At the SevenNet-0 (machine-learned potential) level, IrFe4Ti5 in P4/mmm, No. 123 shows a formation energy from the elements of -0.5 eV/atom.
According to DFT-r2SCAN, PtO2 in Pa-3 has a formation energy from the elements of -0.6 eV/atom. In the lab, PtO2 (phase not stated) shows a formation enthalpy of -133.3 kJ/mol.
According to DFT-r2SCAN, SrB2F8 in P-3m1, No. 164 (remark: doubtful: it includes the strain energy of another functional's geometry) has a formation energy from the elements of -3.4 eV/atom. In the lab, SrB2F8 (phase not stated) shows a formation enthalpy of -921 kcal/mol (298 K).
At the vdW-DF2 level, Fe2CoNi in I4/mmm shows a formation energy from the elements of 0.0 eV/atom.
At the rSCAN level, Zn12TaHfY2 in P-6m2, No. 187 (remark: doubtful: it includes the strain energy of another functional's geometry) shows a formation energy from the elements of -0.2 eV/atom.
At the revTPSS level, GaPbBO4 in Pnma, No. 62 (remark: doubtful: it includes the strain energy of another functional's geometry) shows a formation energy from the elements of -1.9 eV/atom.
At the r2SCAN-L level, tetragonal SrSi2 (remark: doubtful: it includes the strain energy of another functional's geometry) shows a formation energy from the elements of -0.4 eV/atom. In the lab, it shows a formation enthalpy of -120.9 kJ/mol (298 K, Knudsen effusion mass spectrometry and weight loss).
According to N12, Co2Rh3V3 in Immm, No. 71 (remark: doubtful: it includes the strain energy of another functional's geometry) has a formation energy from the elements of -0.3 eV/atom.
According to AM05, ZnCaSrP2 in Cmc21, No. 36 has a formation energy from the elements of -1.0 eV/atom.
According to r2SCAN+SOC, Ru4WTi5 in P4/mmm, No. 123 has a formation energy from the elements of -0.7 eV/atom.
According to DFT-r2SCAN, Sn3Hg3Se2Te4 in C2/m (C2/m order with 33% unlike pairs) has a formation energy from the elements of -0.2 eV/atom.
According to PET-OMat-S (machine-learned potential), DyCuPb in P4222 has a formation energy from the elements of 0.0 eV/atom.
According to DFT-r2SCAN, PtNbSe2Te2 in P-3m1, No. 164 (remark: doubtful: it includes the strain energy of another functional's geometry) has a formation energy from the elements of -0.5 eV/atom.
According to PET-OMat-S (machine-learned potential), Ga3Y in I4/mmm, No. 139 has a formation energy from the elements of -0.5 eV/atom.
According to r2SCAN+D3(BJ), ordered InAs0.4Sb0.6 in R3m, No. 160 (remark: doubtful: it includes the strain energy of another functional's geometry) has a formation energy from the elements of -0.2 eV/atom.
At the WC level, ordered Cd0.4Zn0.6S0.4Se0.6 in Imm2, No. 44 shows a formation energy from the elements of -0.6 eV/atom.